r2SCAN gives KI₃ [Pnma] a modulus of elasticity in shear of 4 GPa and a Young's modulus E of 9 GPa.

r²SCAN, with HSE06's ε∞ gives LiMnTiO₄ [C2/c] a max. Gamma-point phonon frequency (incl. LO/TO splitting) of 770 cm⁻¹.

r2SCAN predicts that the (001) surface of Dy2CO [I41/amd] has a surface energy per unit area of 1.1 J/m2.

r2SCAN predicts that In₆S₇ [P2₁/m] has a V/N of 23 Å^3/atom. In the lab, In6S7 (P21/m) shows a volume of 22.86 Å³/atom (diffraction).

r²SCAN+rVV10 gives Y3Bi2Se [C2/m] an E_f of -1.4 eV atom⁻¹.

DD-r²SCANH with spin-orbit coupling predicts that Ba2CuScO4 [P4/mmm] has a smallest vertical gap relative to the band gap E_g, both from DD-r2SCANH of 0.12 eV.

r2SCAN predicts that Re₄As₅S₄ [F4̄3m] has a V/N of 19 Å^3/atom.

r²SCAN+rVV10 gives NaGeN [P6₃mc] a magnetization M of 0.0 μ_B/atom.

an independent-particle absorption spectrum (r²SCAN, shifted to HSE06's gap) gives ZnTe a theoretical energy of the absorption threshold above the fundamental gap of 0.03 eV.

r2SCAN predicts that Pd₂Tl [Pnma] has an E_f of -0.2 eV atom⁻¹.

Boltzmann equation in the hybrid HSE06 gives β-LaSc₃(BO₃)₄ [R32] (temperature: 300) an average κ_L at 300 K (HSE06, BTE) of 3.48 W/mK, a lattice thermal conductivity along the least conductive direction at 300 K (BTE, HSE06) of 3.43 W/mK, a lattice thermal conductivity anisotropy ratio κ_max/κ_min at 300 K (BTE, HSE06) of 1.05, a mean frequency-normalised phonon linewidth at 300 K from HSE06 Boltzmann transport of 2.07 % and a coherence fraction κ_C/κ_L at 300 K (HSE06, BTE) of 16.77 %. Measurements on LaSc3(BO3)4 (monoclinic, C2/c) find a thermal conductivity of 3.2 W/(m K) (single crystal, 300 K, undoped).

r2SCAN predicts that a (010) slab of Ba₂H₂O [Ibam] has a surface energy per unit area of 0.5 J/m2.